rhombohedral CaAl2Sb2O7 (space group R32, no. 155) by r²SCAN, Reuss's bound at 300 K -> r2SCAN Reuss-averaged bulk modulus at 300 K 65 GPa
NaLi2Br3 (space group P-3m1) by r²SCAN, Reuss's bound at 300 K -> r2SCAN Reuss-averaged bulk modulus at 300 K 21 GPa
orthorhombic DyMoB4 (space group Pbam, no. 55) by r²SCAN, Reuss's bound at 300 K -> r2SCAN Reuss-averaged bulk modulus at 300 K 216.5 GPa
trigonal CaCu2S2 (space group P-3m1, no. 164) by r²SCAN, Reuss's bound at 300 K -> r2SCAN Reuss-averaged bulk modulus at 300 K 76.9 GPa
Rb4Au2O (space group I4/mmm) by r²SCAN, Reuss's bound at 300 K -> r2SCAN Reuss-averaged bulk modulus at 300 K 12 GPa
RbLaO2 (space group R-3m) by r²SCAN, Reuss's bound at 300 K -> r2SCAN Reuss-averaged bulk modulus at 300 K 65 GPa
KBa2LuSi2O8 (space group C2/c) by r²SCAN, Reuss's bound at 300 K -> r2SCAN Reuss-averaged bulk modulus at 300 K 83.1 GPa
hexagonal TmIr3B2 (space group P6/mmm, no. 191) by r²SCAN, Reuss's bound at 300 K -> r2SCAN Reuss-averaged bulk modulus at 300 K 256.9 GPa
zinc-blende ZnSe (space group F-43m) by r²SCAN, Reuss's bound at 300 K -> r2SCAN Reuss-averaged bulk modulus at 300 K 63.3 GPa [expt.: bulk modulus = 62.4 GPa (zincblende)]
monazite terbium phosphate by r²SCAN, Reuss's bound at 300 K -> r2SCAN Reuss-averaged bulk modulus at 300 K 131.4 GPa
tetragonal lanthanum dicarbide by r²SCAN, Reuss's bound at 300 K -> r2SCAN Reuss-averaged bulk modulus at 300 K 89 GPa [expt.: bulk modulus = 76.3 GPa (tetragonal CaC2-type, 300 K, synchrotron powder XRD in diamond anvil cell)]
monoclinic Ta8Ni8GeSi7 (space group Pm, no. 6) by r²SCAN, Reuss's bound at 300 K -> r2SCAN Reuss-averaged bulk modulus at 300 K 226.6 GPa